Simulation summary

HSE06@PBE gives rock salt BaSe a calculated band gap of 2.71 eV. As measured, it has a band gap of 3.7 eV.
MACE-MPA-0 (machine-learned potential) gives MnFeGa2F10 in C2/m a shear modulus (Hill average) of 38.76 GPa and a Young's modulus (Hill average) of 101.0 GPa.
WC predicts that SiO₂ in Ima2, #46 ((001) in-plane biaxial strain of +2%) has a volume of 18.1 Å³/atom. In experiments on unstrained SiO2 (P3221), the volume is 12.56 Å³/atom (diffraction).
PBE+U gives Gd₂NiGa₁₀ in I4/mmm, #139 a volume of 18.9 Å³/atom.
PET-OMat-S (machine-learned potential) predicts that GaB4N5 in R3m (+2% biaxial strain in the (10-10) plane, other dimensions held) has an energy relative to the unstrained cell of 13.54 meV/atom and a mean in-plane stress, positive in tension of 14.78 GPa.
SevenNet-0 (machine-learned potential) gives V₄AlSe₈ in F-43m, #216 a bulk modulus of 54 GPa.
PBEsol predicts that a 2D sheet of Re₃Te₂Se₂Br (+1.5% in-plane biaxial strain) has an ionization potential of 6.01 eV.
r2SCAN gives InGaAs2 in R-3m a density of states within about 0.2 eV of the Fermi level of 0.531 states/eV per atom and a mean Fermi velocity of 7.746 10⁵ m/s.
GFN1-xTB (tight binding) gives 2H-WSe₂ (+1% uniaxial strain parallel to [11-20]) a calculated smallest direct gap of 1.893 eV. In the lab, WSe2 (P63/mmc) shows a smallest direct gap of 1.69 eV (as the energy of the A exciton, extrapolated to 0 K, by reflectance contrast spectroscopy, on a flake 20 nm thick).
PBEsol predicts that Ti₂Ga₆C in Fm-3m, #225 has a density of states within about 0.2 eV of the Fermi level of 0.819 states/eV per atom.
PBE gives NbSi₄C₅ in I-4m2, #119 (+0.5% uniaxial strain parallel to [001]) a volume of 11.3 Å³/atom.
r2SCAN predicts that MgZnSe2 in P3m1 has an elastic Debye temperature of 260.1 K.
SevenNet-0 (machine-learned potential) gives InGaAlAs₃ in P3m1, #156 a lowest optical phonon at the zone centre (negative if imaginary) of 42.58 cm⁻¹.
PBE predicts that Y₃Ni₄Ge₄ in Immm, #71 has a lattice constant a of 4.088 Å, a lattice constant b of 6.725 Å and a lattice constant c of 13.52 Å.
PBE gives a 2D sheet of W₂ReS₅Se a density of states within about 0.2 eV of the Fermi level of 0.418 states/eV per atom, a spin polarisation near the Fermi level of 31.74 % and a largest spin moment on one atom of 0.530 μB.
PET-OMAD-S (machine-learned potential) gives LuTaO₄ in P2/c, #13 ((001) in-plane biaxial strain of +1.5%) an energy relative to the unstrained cell of 3.443 meV/atom and a mean in-plane stress, positive in tension of 2.934 GPa.
PBE predicts that RhCu in Pm-3m, #221 (remark: without LO-TO splitting) has a highest zone-center phonon of 230 cm-1.
B3LYP gives PbZrO₂Se in P4/mmm, #123 (at 20 GPa) (remark: doubtful: the cells may differ in a second way, such as a distortion that only some of them made, so their differences needn't come from the stated change) a calculated smallest direct gap of 1.960 eV.
PBEsol gives NaAgClBr in R3m, #160 ((0001) in-plane biaxial strain of -0.75%) a lowest optical phonon at the zone centre (negative if imaginary) of 74.62 cm⁻¹ and a mean electronic relative permittivity of 3.879.
PBE gives Pt₂Si₃ in P6₃/mmc, #194 ((0001) in-plane biaxial strain of +1.6%) a lowest optical phonon at the zone centre (negative if imaginary) of -32.52 cm⁻¹.
PBE predicts that Ca₃AsSb in Pmm2, #25 (+2% (001) biaxial strain, out-of-plane dimension fixed) (remark: doubtful) has a mean electronic relative permittivity of 6.670 and a long-wavelength refractive index (mean over directions) of 2.583.
PBEsol gives WVO₄ in Cmmm, #65 (-1% uniaxial strain parallel to [100]) a volume of 10.3 Å³/atom.
PBE predicts that Co₂AlSi₂ in P-3m1, #164 (strained +1.12% in shear between [11-20] and [0001]) has a mean distance to the nearest neighbour of 2.290 Å, a shortest distance from Al to its first shell of neighbours of 2.388 Å and a longest distance from Al to its first shell of neighbours of 2.392 Å.
rigid-ion Morse (force field) gives BaSrZr2O6 in Amm2 (-1.2% uniaxial strain along [001]) (remark: doubtful) an energy relative to the unstrained cell of 1.517 meV/atom and a uniaxial stress, positive in tension of -2.785 GPa.